Calculated properties

crystal & space group & case & theory & remark & result & experimental value \\
\hline
1T-CrTe$_2$ & - & - & r²SCAN+rVV10 & - & magnetic moment per atom 0.87 Bohr magnetons per atom & saturation moment per atom = 0.5667 μB \\
Sr$_2$ScNbO$_6$ (strontium scandium niobium oxide) & P4/mmm, tetragonal & - & DFT-PBEsol & - & formation energy from the elements -3.16 eV/atom & - \\
LaTeCl & P6$_3$mc, hexagonal & - & PBE+D3(BJ) & doubtful & average electron effective mass 1.27 mₑ & - \\
InGa2Al3N6 & Cm & +1.5% uniaxial strain along [100] & GW (G0W0 from PBEsol) & - & calculated E$_{gap}$ 3.56 eV & - \\